{"formula": "Ti₃SiN₂", "sg": "P6₃/mmc", "case": "neutral N monovacancy, nitrogen chemical potential at its upper limit", "xc": "r²SCAN", "formation energy [eV]": 3.44}
{"formula": "LiCu₂SbS₄(101) surface", "sg": "I4̄2m", "xc": "r²SCAN+rVV10", "surface energy [J/m²]": 0.54}
{"formula": "Mg₄MnO₅", "sg": "I4/m", "xc": "r²SCAN+U", "density [g/cm³]": 3.98, "energy above competing phases [meV/atom]": 18}
{"formula": "MgCd₂O₃(131) surface", "sg": "C2/m", "xc": "the study of adsorption in HSE06+D4 (starting from r²SCAN's structures)", "remark": "at this coverage", "adsorption energy of H by HSE06+D4 [eV]": -0.22}
{"formula": "MnAlB", "sg": "Cmcm", "xc": "r²SCAN", "net magnetic moment [μB per atom]": 0.00}
{"formula": "Ba₄SrGe₃(112) surface", "sg": "I4/mcm", "xc": "GGA-PBEsol", "surface energy [J/m²]": 0.49}
{"formula": "Ba₂₃PdMo₈O₄₈", "sg": "P4/m", "xc": "r²SCANh", "computed band gap [eV]": 1.43}
{"formula": "Na2SO4", "sg": "P6222", "xc": "r²SCAN+rVV10", "net magnetic moment [μB per atom]": 0.00}
{"formula": "Bi₂MgO₆", "sg": "P321", "xc": "HSE", "computed band gap [eV]": 0.54, "experiment": "Bi2MgO6 (trirutile, P42/mnm): band gap = 1.66 eV (powder, UV-Vis diffuse reflectance)"}
{"formula": "TlCuZrS₃", "sg": "Cmcm", "xc": "r²SCAN", "net magnetic moment [μB per atom]": 0.00}
{"formula": "La₁₂Nb₃IO₂₈", "sg": "Pm", "xc": "r²SCAN", "net magnetic moment [μB per atom]": 0.00}
{"formula": "Ag₅Hf₂F₁₃", "sg": "C2/m", "xc": "r²SCAN+rVV10", "density [g/cm³]": 6.68, "energy above competing phases [meV/atom]": 25, "cohesive energy [eV/atom]": 4.69}
{"formula": "AsON", "sg": "Pmn21", "case": "interstitial H", "xc": "a hydrogen-like model (on r²SCAN+rVV10's band mass)", "remark": "a hydrogen-like estimate", "interstitial hydrogen's donor level below the conduction-band bottom, by DD-RSH-CAM [eV]": 0.02, "defect's deepest level by DD-RSH-CAM, from the nearer band edge [eV]": 0.02}
{"formula": "Ca₃Pd₄Pb₁₃", "sg": "Pmma", "xc": "r²SCAN", "computed band gap [eV]": 0.00}
{"formula": "LaCdSb2", "sg": "P4/nmm", "case": "(111) surface", "xc": "r²SCAN+rVV10", "surface energy [J/m²]": 0.54}
{"formula": "Ti₂Si₃S", "sg": "Cmcm", "xc": "r²SCAN", "density [g/cm³]": 4.03, "cohesive energy [eV/atom]": 5.18, "states at Fermi level [per eV per atom]": 0.198}